* orthorhombic ordered RhCd$_{0.5}$Hg$_{1.5}$ (Cmmm, No. 65), [010] axis strained uniaxially by -3%: PBEsol lowest optical phonon at the zone centre (negative if imaginary) 72.71 cm⁻¹
* Sc2HfMn (P4/mmm): MACE-MPA-0 (machine-learned potential) shear modulus (Hill average) 28.46 GPa, Young's modulus (Hill average) 71.54 GPa, elastic constant C11 86.49 GPa, elastic constant C12 19.80 GPa, elastic constant C13 41.04 GPa, elastic constant C33 64.49 GPa
* HfRuIrTl (F-43m): RPA@r²SCAN formation energy -0.36 eV per atom
* tetragonal ordered Hf$_{0.25}$Zr$_{0.75}$MoN (I4mm, No. 107): r²SCAN+SOC volume 13.4 Å³ per atom
* rhombohedral lanthanum gallate: HSE06 theoretical smallest direct gap 5.633 eV [experimental value: LaGaO3 (Pnma): band gap = 4.4 eV]
* tetragonal molybdenum titanium carbide MoTi$_{3}$C$_{4}$ (I4/mmm, No. 139): PET-MAD-S 1.6 (machine-learned potential) volume 10.2 Å³ per atom
* Ba2LaNbO6 (R-3), +0.8% biaxial strain in the (0001) plane: MACE-MPA-0 (machine-learned potential) volume 16.8 Å³ per atom [experimental value: unstrained Ba2LaNbO6 (C2/m): volume = 16.10 Å³/atom (diffraction)]
* Zr2ReRh (P4/mmm), on the lattice of Zr2FeRh: HSE06 lowest optical phonon at the zone centre (negative if imaginary) 123.9 cm⁻¹
* tetragonal AgBSe$_{2}$ (I-42d, No. 122): r²SCAN mean electron effective mass 0.22 electron masses
* monoclinic ordered AgScS$_{0.5}$Se$_{1.5}$ (C2, No. 5): HSE06 volume 27.0 Å³ per atom
* tetragonal ordered Hf$_{0.25}$Zr$_{0.5}$Ti$_{0.25}$O$_{2}$ (P-42m, No. 111), under biaxial strain of +1% in the (100) plane, other dimensions fixed: optPBE-vdW energy relative to the unstrained cell 3.131 meV/atom, mean in-plane stress, positive in tension 4.810 GPa
* tetragonal beryllium cadmium selenide BeCdSe$_{2}$ (P-4m2, No. 115), fixed BeZnSe$_{2}$ cell: r²SCAN lowest optical phonon at the zone centre (negative if imaginary) 69.38 cm⁻¹, mean electronic relative permittivity 6.213, long-wavelength refractive index (mean over directions) 2.493, birefringence (extraordinary less ordinary index) 0.030
* Sn4Se5 (I4/m): HSE06 lowest optical phonon at the zone centre (negative if imaginary) 36.40 cm⁻¹
* tetragonal RuCuAl intermetallic (I4mm, No. 107): PET-OMat-S (machine-learned potential) bulk modulus 163 GPa
* galena (PbS) (Fm-3m), +1% uniaxial strain along [110]: MACE-MPA-0 (machine-learned potential) energy relative to the unstrained cell 0.434 meV/atom, uniaxial stress, positive in tension 0.513 GPa
* Sr2WCO6 (P-1): HSE06 (remark: doubtful) mean electron effective mass 0.39 electron masses
* AlN (F-43m), -3% uniaxial strain along [110], other dimensions held: evGW0@r²SCAN theoretical smallest direct gap 6.527 eV [experimental value: AlN (F-43m): smallest direct gap = 5.93 eV (film, spectroscopic ellipsometry)]
* tetragonal beryllium lithium gallium selenide Be$_{2}$LiGaSe$_{4}$ (I-42m, No. 121): r²SCAN (remark: without LO-TO splitting) highest zone-center phonon frequency 514 cm⁻¹
* trigonal BaTa$_{2}$O$_{6}$ (barium metatantalate) (P-31m, No. 162), ε$_{biax}$ = +1.5% in the (11-20) plane: HSE06 theoretical smallest direct gap 6.059 eV [experimental value: unstrained BaTa2O6 (tetragonal, P4/mbm): band gap = 3.8 eV]
* monoclinic Pt$_{2}$HfSe$_{5}$Te (Cm, No. 8): HSE06+D3(BJ) theoretical smallest direct gap 0.726 eV, hole mass (harmonic mean over directions) 0.488 m_e
* orthorhombic Ga$_{2}$InN$_{2}$As (Imm2, No. 44): r²SCAN density 6.308 g/cm³, mean distance to the nearest neighbour 2.088 Å, lattice constant a 3.201 Å, lattice constant b 11.63 Å, lattice constant c 5.051 Å, mean distance from the N site to its 4 nearest neighbours 2.027 Å
* tetragonal silver mercury indium telluride AgHg$_{2}$InTe$_{4}$ (I-42m, No. 121): PET-MAD-S 1.6 (machine-learned potential) elastic constant C44 14.14 GPa, highest zone-centre vibration of the computed cell 156.8 cm⁻¹, Poisson's ratio (Hill average) 0.395, longitudinal speed of sound in a polycrystal 2.777 km/s, transverse speed of sound in a polycrystal 1.157 km/s, elastic Debye temperature 119.3 K
* orthorhombic GeCl$_{2}$ (germanium(II) chloride) (Pnma, No. 62): HSE06+D3 density 2.519 g/cm³, mean distance to the nearest neighbour 2.137 Å, lattice constant a 6.826 Å, lattice constant b 4.205 Å, lattice constant c 13.19 Å, mean distance from Ge to its 2 nearest neighbours 2.137 Å
* monoclinic Si$_{2}$SeS$_{2}$ (Cc, No. 9): PBEsol (remark: doubtful) lattice constant a 8.060 Å, lattice constant c 6.016 Å, β of the conventional cell 127.7 °
* rhombohedral rubidium silver fluoride RbAgF$_{2}$ (R-3m, No. 166): RPA@r²SCAN formation energy -1.91 eV per atom
* trigonal TlAgGeH$_{6}$ (P312, No. 149): HSE06 volume 13.5 Å³ per atom
* orthorhombic Sn$_{2}$HfGeO$_{8}$ (Cmm2, No. 35): PBEsol transverse speed of sound in a polycrystal 3.688 km/s, elastic Debye temperature 541.7 K
* InAl2B2N5 (Imm2), +3% uniaxial strain along [001], other dimensions held: r²SCAN energy relative to the unstrained cell 11.53 meV/atom, uniaxial stress, positive in tension 13.22 GPa
* tetragonal cobalt silver tin telluride CoAg$_{2}$SnTe$_{4}$ (I-42m, No. 121): MS0 (remark: not the ground state; doubtful: it includes the strain energy of another functional's geometry) formation energy -0.15 eV per atom
* InAl2P3 (Imm2), +1.2% biaxial strain in the (001) plane: HSE06 theoretical band gap 2.20 eV
* tetragonal CuAlTe$_{2}$ (copper aluminum telluride) (P-4m2, No. 115): SCAN+rVV10 theoretical band gap 1.06 eV [experimental value: CuAlTe2 (I-42d): band gap = 2.06 eV (approximate)]
* Au2SbTe (P-6m2), on the lattice of Cu2SbTe: LDA (VWN) (remark: doubtful) mean Fermi velocity 10.72 10⁵ m/s